DFT results

| Compound | Space group | Case | Functional | Remark | Result | lab value |
|---|---|---|---|---|---|---|
| orthorhombic Ba1 Ca1 Cu1 Li1 O4 | Pmmm | (1+1) SL | SevenNet-l3i5 (machine-learned potential) | - | ΔE_f -1.87 eV per atom | - |
| monoclinic Cu2 Mo1 Ni3 Pd2 | Pm | (2+2) SL | PET-OMat-S (machine-learned potential) | - | G_Hill 60.41 GPa; aggregate Young's modulus Y (VRH) 163.1 GPa; Poisson's ratio ν_H in the Hill approximation 0.349; v_L (polycrystal) 5.135 km/s; polycrystalline shear wave velocity 2.470 km/s; Debye temperature from elastic constants 353.1 K | - |
| tetragonal Ge1 Pt1 Si1 Sn1 Sr1 | P4mm | (1+1) SL | DFT-PBEsol | - | bulk modulus B_0 87 GPa | - |
| alpha-MnSe | Fm-3m | - | DFT (r2SCAN) | not the ground state | magnetization M 2.50 μB per atom | - |
| trigonal C2 Cd1 Hg1 N4 | P-3m1 | (3+3) SL | DFT (r2SCAN) | - | volume per atom 13.6 Å³ per atom | - |
| hexagonal Cr3 Ge1 | P63/mmc | - | AM05 | doubtful: it includes the strain energy of another functional's geometry | ΔE_f 0.04 eV per atom | - |
| CoNi3Se4 | P-43m | - | rVV10 | - | volume per atom 19.1 Å³ per atom | - |
| monoclinic Ba2 Bi1 O6 Sb1 | Cm | (2+2) SL | DFT-PBEsol | - | volume per atom 15.7 Å³ per atom | Ba2 Bi1 O6 Sb1 (R-3): volume = 15.66 Å³/atom (diffraction) |
| tetragonal Fe1 Mn1 Zn2 Zr4 | P4/mmm | (1+1) SL | DFT-PBEsol | - | mean density of states in a window of roughly ±0.4 eV centred on E_F 0.759 states/eV per atom | - |
| tetragonal Au3 Hf2 Rh1 | P4mm | - | rev-vdW-DF2 | - | mean density of states in a window of roughly ±0.4 eV centred on E_F 0.450 states/eV per atom | - |
| BaSrCaSnO | Pmmm | 1 + 1 superlattice | DFT (r2SCAN) | doubtful | cell parameter along the c axis 5.314 angstrom | - |
| S1 Sb2 Se2 | - | two-dimensional crystal, double layer, interlayer rotation 180°, Se at the S top site | MGGAC | - | E_vac − E_CBM 4.70 eV | - |
| cubic Hf2 Ir1 Mn1 | Fm-3m | - | DFT-PBEsol | - | volumetric mass density 15.65 g/cm³; mean distance to the closest neighbouring atom 2.751 angstrom; cell parameter a 6.353 angstrom; average distance between Mn and its 8 nearest neighbours 2.751 angstrom | - |
| Sc4Te2SeS | R3m | 2 + 2 superlattice | DFT (r2SCAN) | - | volumetric mass density 5.157 g/cm³; mean distance to the closest neighbouring atom 2.723 angstrom; cell parameter a 3.857 angstrom; cell parameter along the c axis 81.87 angstrom; average distance between S and its 6 nearest neighbours 2.613 angstrom; average distance between Se and its 6 nearest neighbours 2.700 angstrom | - |
| monoclinic Pb1 Se1 Sn1 Te1 | Cm | - | hybrid DFT (HSE06) | - | theoretical bandgap 0.92 eV | - |
| hexagonal close-packed columbium | - | - | DFT (LDA) | - | volume per atom 17.6 Å³ per atom | Nb (Im-3m): volume = 18.56 Å³/atom (diffraction) |
| cubic Cr4 Nb1 Ta1 | F-43m | - | DFT (r2SCAN) | - | ΔE_f 0.11 eV per atom | - |
| hexagonal As1 Rb1 Zn1 | P63/mmc | - | hybrid DFT (HSE06) | - | theoretical bandgap 0.96 eV | - |
| CdGeN2 | I-42d | - | DFT-PBEsol | doubtful | hole effective mass m_h* harmonically averaged over directions 0.272 mₑ | - |
| monoclinic Cd1 Mg2 S1 Se3 Zn1 | Cm | (2+2) SL | GLLB-SC | - | hole effective mass m_h* harmonically averaged over directions 0.551 mₑ | - |
| tetragonal aluminium antimonide (AlSb) | P42/mnm | - | sX-LDA | - | median ħω of optical transitions 3.916 eV | - |
| trigonal Ag2 As1 Bi1 Sr2 | P3m1 | - | DFT (r2SCAN) | doubtful | mean density of states in a window of roughly ±0.4 eV centred on E_F 0.058 states/eV per atom | - |
| tetragonal Pd1 Pt1 Si1 | P4/mmm | (2+2) SL | DFT (r2SCAN) | - | volumetric mass density 11.83 g/cm³; mean distance to the closest neighbouring atom 2.459 angstrom; cell parameter a 3.951 angstrom; cell parameter along the c axis 11.85 angstrom; average distance between Pt and its 10 nearest neighbours 2.700 angstrom; average distance between Pd and its 10 nearest neighbours 2.696 angstrom | - |
| B2 NiGa | - | - | DFT (LDA) | - | volume per atom 11.5 Å³ per atom | volume = 12.02 Å³/atom (diffraction) |